orthorhombic LuScTe2BrCl (Pmm2) / r2SCAN+D3(BJ) / heat of formation: -1.86 eV/atom
monoclinic TiVMoRuN2 (C2) / vdW-DF-C09 (remark: doubtful: it includes the strain energy of another functional's geometry) / energy relative to the composition-weighted average of Ti2MoRuN2 and V2MoRuN2 in their Imm2 forms: -6.627 meV per atom
monoclinic MgLi2SiSSe3 (Cm) / DFT-PBEsol / atomic volume: 22.2 Å³ per atom
trigonal PNSe (P32) / DFT-HSE06 (remark: doubtful: it includes the strain energy of another functional's geometry) / heat of formation: 0.05 eV/atom
tetragonal Ba4Hf3O10 (I4/mmm), under 8 GPa pressure / HSE06+BSE / lowest direct exciton binding energy: 0.452 eV / E_opt (first bright exciton): 4.865 eV / n(589 nm) with excitonic effects: 2.127
Sc2Se2Te (Immm), +0.5% biaxial strain in the (100) plane / DFT-HSE06 / theoretical smallest direct gap: 2.145 eV
triclinic Na2PtI4Br2 (P-1) / rVV10 (remark: doubtful) / me*: 1.49 m_e
tetragonal Hf2ZrInC (P4/mmm) / DFT (LDA) / heat of formation: -0.57 eV/atom
orthorhombic HgScAu2Si2 (Amm2) / rMS-RPBEl / atomic volume: 18.3 Å³ per atom
antiperovskite Mn4N / DFT-PBEsol / atomic volume: 10.0 Å³ per atom [expt.: volume 11.57 Å³/atom (diffraction)]
tetragonal WRuIr2 (I-4m2) / DFT-r2SCAN / density: 19.34 g/cm3 / average nearest-neighbor distance: 2.723 angstrom / unit-cell edge length a: 3.877 angstrom / unit-cell parameter c: 7.650 angstrom / average distance from the Ir site to its 12 nearest neighbors: 2.729 angstrom
rhombohedral Ta2BeCo3 (R-3m) / MACE-MPA-0 (machine-learned potential) / bulk modulus B0: 209 GPa
rhombohedral Mg2NiCu3 (R-3m) / TM / heat of formation: -0.10 eV/atom
orthorhombic InGa3N4 (Pmm2) / DFT-r2SCAN / density: 6.398 g/cm3 / average nearest-neighbor distance: 1.972 angstrom / unit-cell edge length a: 3.256 angstrom / lattice parameter b: 6.553 angstrom / unit-cell parameter c: 4.622 angstrom / average distance from the N site to its 4 nearest neighbors: 2.004 angstrom
monoclinic Li3VO4 (C2/m) / DFT (LDA) / heat of formation: -2.47 eV/atom
monoclinic AlNbO4 (P2/c) / DFT-PBEsol / S-wave velocity of the polycrystalline material: 4.254 km/s / θD^el: 657.1 K